Calculations on stannite Cu₂HgGeS₄ (+2.25% shear strain between [001] and [110]) with DFT (r2SCAN) (remark: without LO-TO splitting) yield an ω_max(Γ) of 373 cm-1.
With DFT (PBEsol), we obtain for In₂Al₂As₃Sb (space group Amm2, #38) (remark: without LO-TO splitting) an ω_max(Γ) of 338 cm-1.
With DFT (r2SCAN), we obtain for In₄GaN₅ (space group I4̄, #82) (remark: without LO-TO splitting) an ω_max(Γ) of 614 cm-1.
Calculations on Ca₃Mg₃Ga₂ (space group P6̄2m, #189) with PET-OMAD-S (machine-learned potential) (remark: without LO-TO splitting) yield an ω_max(Γ) of 208 cm-1.
Calculations on KRhO₂ (space group R3̄m, #166) with DFT (r2SCAN) (remark: without LO-TO splitting) yield an ω_max(Γ) of 504 cm-1.
With PET-OMat-S (machine-learned potential), we obtain for Hf2VIn (space group P4/mmm) (remark: without LO-TO splitting) an ω_max(Γ) of 188 cm-1.
With hybrid DFT (HSE06), we obtain for WAlO4 (space group C2/m) (+2% biaxial strain in the (001) plane) (remark: without LO-TO splitting) an ω_max(Γ) of 888 cm-1.
Calculations on In₃AlSb₂As₂ (space group R3m, #160) with PET-OMat-S (machine-learned potential) (remark: without LO-TO splitting) yield an ω_max(Γ) of 330 cm-1.
Calculations on YHfN2 (space group R-3m) with DFT (PBEsol) (remark: without LO-TO splitting) yield an ω_max(Γ) of 561 cm-1.
Calculations on In₂Ge₂S₇ (space group C2/m, #12) with DFT (PBEsol) (remark: without LO-TO splitting) yield an ω_max(Γ) of 445 cm-1.
With r2SCAN+D3(BJ), we obtain for SnBr₄ (tin(IV) bromide) (space group I4̄2m, #121) (remark: without LO-TO splitting) an ω_max(Γ) of 270 cm-1.
With PET-OMat-S (machine-learned potential), we obtain for Mo₃WN₄ (space group P6̄m2, #187) (+1.6% uniaxial strain along [11-20], other dimensions held) (remark: without LO-TO splitting) an ω_max(Γ) of 588 cm-1.
Calculations on CaPdAs₂O₆ (space group R3, #146) with DFT (PBEsol) (remark: without LO-TO splitting) yield an ω_max(Γ) of 745 cm-1.
With DFT (r2SCAN), we obtain for Pd₃FeZn₂ (space group P4/mmm, #123) (remark: without LO-TO splitting) an ω_max(Γ) of 240 cm-1.
With DFT (r2SCAN), we obtain for BaMnWO₆ (space group P312, #149) (+2% uniaxial strain along [11-20], other dimensions held) (remark: without LO-TO splitting) an ω_max(Γ) of 790 cm-1.
Calculations on CaInGe (space group P3m1) with DFT (PBEsol) (remark: without LO-TO splitting) yield an ω_max(Γ) of 201 cm-1.
With hybrid DFT (HSE06), we obtain for SrGa₂Te₄ (space group Cccm, #66) (remark: without LO-TO splitting) an ω_max(Γ) of 241 cm-1.
With DFT (PBEsol), we obtain for Mg₂Cd₂S₃Se (space group R3m, #160) (remark: without LO-TO splitting) an ω_max(Γ) of 365 cm-1.
Calculations on SrNi₂As₂ (space group I4/mmm, #139) (+3% biaxial strain in the (100) plane) with DFT (PBEsol) (remark: without LO-TO splitting) yield an ω_max(Γ) of 243 cm-1.
With DFT (r2SCAN), we obtain for CsPbInCl₆ (space group P312, #149) (-0.8% uniaxial strain along [11-20]) (remark: without LO-TO splitting) an ω_max(Γ) of 262 cm-1.
With PET-MAD-S 1.6 (machine-learned potential), we obtain for HfTa₂Nb₃C₆ (space group P4mm, #99) (remark: without LO-TO splitting) an ω_max(Γ) of 604 cm-1.
Calculations on Ti₂SnO₆ (space group Ima2, #46) with DFT (r2SCAN) (remark: without LO-TO splitting) yield an ω_max(Γ) of 973 cm-1.
With DFT (r2SCAN), we obtain for SiO2 (space group I-42d) (+1% uniaxial strain along [110]) (remark: without LO-TO splitting) an ω_max(Γ) of 1134 cm-1. As measured, unstrained SiO2 (P42/mnm) has a highest zone-centre phonon of 966.2 cm⁻¹ (Raman).
Calculations on Nb₂Fe (space group I4/mcm, #140) with DFT (LDA) (remark: without LO-TO splitting) yield an ω_max(Γ) of 305 cm-1.
Calculations on Ra₂YMoO₆ (space group Fm3̄m, #225) with DFT (PBEsol) (remark: without LO-TO splitting) yield an ω_max(Γ) of 750 cm-1.
Calculations on Mg₂CdSc₆Ga₃ (space group Cmmm, #65) with PET-OMat-S (machine-learned potential) (remark: without LO-TO splitting) yield an ω_max(Γ) of 265 cm-1.
Calculations on ZnIn2GeN4 (space group I-42m) with DFT (r2SCAN) (remark: without LO-TO splitting) yield an ω_max(Γ) of 698 cm-1.
With DFT (PBEsol), we obtain for VMnGa₂ (space group F4̄3m, #216) (remark: without LO-TO splitting) an ω_max(Γ) of 264 cm-1.
With SevenNet-l3i5 (machine-learned potential), we obtain for B₇P₂Bi₃Sb₂ (space group R3m, #160) (at 7.5 GPa) (remark: without LO-TO splitting) an ω_max(Γ) of 787 cm-1.
With DFT (PBEsol), we obtain for Zr₂Mo₃Ir (space group R3̄m, #166) (remark: without LO-TO splitting) an ω_max(Γ) of 308 cm-1.
Calculations on PtNi₃ (space group R3̄m, #166) with DFT (r2SCAN) (remark: without LO-TO splitting) yield an ω_max(Γ) of 264 cm-1.
With DFT (r2SCAN), we obtain for AgCuIn (space group I4mm, #107) (-4.5% biaxial strain in the (100) plane, other dimensions held) (remark: without LO-TO splitting) an ω_max(Γ) of 188 cm-1.